Crystal; Symmetry; Case; Theory; Remark; Result; experiment
ordered TiSe0.5S0.5; P-6m2; superlattice with a 1 + 1 repeat; PBEsol+DMFT; -; "largest lasting moment of a d shell in the paramagnet 0.060 μB; largest instantaneous moment of a d shell 1.599 μB; mass enhancement of the quasiparticles 1.214"; -
MgPbP2; I-42d; -; r2SCAN; -; hole mass (harmonic mean over directions) 0.213 m_e; -
PtPdNiAl; Pmmm; -; OFR2; -; "density of states within about 0.4 eV of the Fermi level 0.738 states/eV per atom; spin polarisation near the Fermi level -28.58 %; largest spin moment on one atom 0.480 μB"; -
EuAuAs; P63/mmc; -; r2SCAN; doubtful: it includes the strain energy of another functional's geometry; formation energy -1.1 eV per atom; -
CuHg2BS4; I-4; -; PBEsol; -; median energy of the optical transitions 3.143 eV; -
RaN2; C2/c; -; r2SCAN; -; density of states within about 0.4 eV of the Fermi level 0.582 states/eV per atom; -
LaAg2AlPb; I4mm; superlattice with a 1 + 1 repeat; PBEsol+D3(BJ); -; density of states within about 0.4 eV of the Fermi level 0.419 states/eV per atom; -
AuIn2Sn2Sb; P2/c; superlattice with a 2 + 2 repeat; HSE06; -; calculated band gap 0.0 eV; -
YCoFeSi2; I-4m2; -; r2SCAN-L; doubtful: it includes the strain energy of another functional's geometry; formation energy -0.7 eV per atom; -
Cr4CoRh; Pmma; superlattice with a 2 + 2 repeat; TM; doubtful: the cells may be in different spin or electronic states, so their differences needn't come from the stated change; net magnetic moment 0.2 μB per atom; -
CsAlBiH; P3m1; -; HSE06; -; volume 30 Å³ per atom; -
AlSb; P42/mnm; -; HSE06; -; "density 3.995 g/cm³; mean distance to the nearest neighbour 2.659 Å; lattice constant a 7.520 Å; lattice constant c 4.373 Å; mean distance from Sb to its 4 nearest neighbours 2.675 Å"; AlSb (F-43m): density 4.26 g/cm³ (300 K)
CdSiO3; Pm-3m; -; LDA; -; calculated band gap 0.4 eV; CdSiO3 (P21/c): band gap 5.1 eV (powder, 10 K, synchrotron UV-VUV luminescence excitation edge)
MgAl2Se4; P-42m; -; HSE06; -; mean electron effective mass 0.22 electron masses; -
BaAuGa; Pnma; -; HISS; -; density of states within about 0.4 eV of the Fermi level 0.325 states/eV per atom; -
PdCd2Cu2Au2; Pmm2; 1 + 1 superlattice; WC; doubtful: it includes the strain energy of another functional's geometry; formation energy -0.1 eV per atom; -